Computed values

- In<sub>4</sub>S<sub>3</sub>Se<sub>3</sub> [#5]: GGA-PBEsol (remark: without LO-TO splitting) top zone-centre optical mode 295 1/cm
- RbFeS<sub>2</sub>O<sub>8</sub> [#147]: r²SCAN (remark: not the ground state) maximum atom-resolved spin moment 4.121 Bohr magnetons
- Co2B [I4/mcm]: PBEsol+DMFT maximum PM-phase persistent d-shell moment 0.453 Bohr magnetons, maximum short-time (τ = 0) d-shell moment 1.493 Bohr magnetons
- Na<sub>4</sub>InBr<sub>5</sub> [#87], (001) slab, 12.2 Å film: N12 electron affinity χ 1.55 eV
- ZrIrSi [#62], (100) slab, 9.8 Å film: GGA-PBEsol electron work function 4.82 eV
- AgGaTe2 [I-42d], Co substituting for Ga, 1 in 8: SOGGA11 total magnetic moment per cell 1.999 Bohr magnetons, maximum atom-resolved spin moment 1.505 Bohr magnetons
- Y6In2N [Fm-3m], Tl substituting for In, 1 in 8: GGA-PBEsol (remark: doubtful) density of states within about 0.4 eV of the Fermi energy 0.708 states/eV per atom
- YGaGe [#156], (11-20) slab, 10.3 Å film: HISS computed bandgap energy 0.00 eV
- HfZrNi12Sb2 [I4/mmm]: WC density of states within about 0.4 eV of the Fermi energy 0.553 states/eV per atom
- HfTiMo<sub>2</sub>N<sub>4</sub> [#12]: r²SCAN a-axis length 12.30 angstrom, length of lattice vector b 2.937 angstrom, lattice parameter c 5.062 angstrom
- In<sub>4</sub>AlP<sub>5</sub> [#119], (100) slab, 4.1 Å film: r²SCAN ionization potential 5.64 eV
- InAlS<sub>3</sub> [#36], freestanding sheet, 3 layers: rVV10 ionization potential 6.87 eV
- PdTl<sub>2</sub> [#140], Li substitutional on Pd (Li<sub>Pd</sub>), 1 in 8: HSE density of states within about 0.4 eV of the Fermi energy 0.345 states/eV per atom
- TaFeGe [#186], Mo substitutional on Ta (Mo<sub>Ta</sub>), 1 in 12: HSE (remark: doubtful: it includes the strain energy of another functional's geometry) energy of substitution 0.92 eV
- Rb<sub>3</sub>KAg<sub>2</sub>Sb<sub>2</sub> [#6], Na substitutional on K (Na<sub>K</sub>), 1 in 4: HSE computed widest band gap in the vicinity of the Fermi level 1.609 eV, computed highest occupied to lowest unoccupied eigenvalue gap 1.609 eV
- SrYAu<sub>2</sub>Zn<sub>2</sub> [#164]: r²SCAN volume 22.9 A^3/atom
- Ba5Pd2Au [Fmmm], neutral Au vacancy, 32-atom cell, from the pure elements: r²SCAN defect formation enthalpy ΔH<sub>f</sub> 1.91 eV
- Ta<sub>2</sub>VO<sub>6</sub> [#162], neutral H at an interstitial site (H<sub>i</sub>), 27-atom cell: r²SCAN total magnetic moment per cell 8 Bohr magnetons, maximum atom-resolved spin moment 2.570 Bohr magnetons
- Sc4TiAs5 [I4/m], neutral As vacancy (next to 5 Sc and 1 Ti), 40-atom cell, from the pure elements: HSE (remark: doubtful: it includes the strain energy of another functional's geometry) defect formation enthalpy ΔH<sub>f</sub> 3.42 eV
- 2H-TaS<sub>2</sub> [#194]: rev-vdW-DF2 volume 19.5 A^3/atom [observed: volume 19.18 Å³/atom (diffraction)]
- YMn2Si [No. 160], neutral Mn vacancy (site 2 of 2), vs. pure elements, 32 atoms/cell: GGA-PBEsol defect formation enthalpy ΔH<sub>f</sub> 2.04 eV
- Cd<sub>3</sub>ZnS<sub>4</sub> [#160], In substitutional on Zn (In<sub>Zn</sub>), 1 in 4: HSE computed widest band gap in the vicinity of the Fermi level 1.633 eV, computed highest occupied to lowest unoccupied eigenvalue gap 0.000 eV
- PtZn7 [Fm-3m], Ni substituting for Pt, 1 in 4: GAM energy of substitution 0.76 eV
- Mg<sub>3</sub>ZnAl<sub>3</sub> [#176], Hg substitutional on Al (Hg<sub>Al</sub>), 1 in 12: r²SCAN a-axis length 7.938 angstrom, lattice parameter c 4.733 angstrom, avg. dopant–NN distance (12 neighbors) 2.972 angstrom, ΔV/V (per-atom volumes) 1.030 %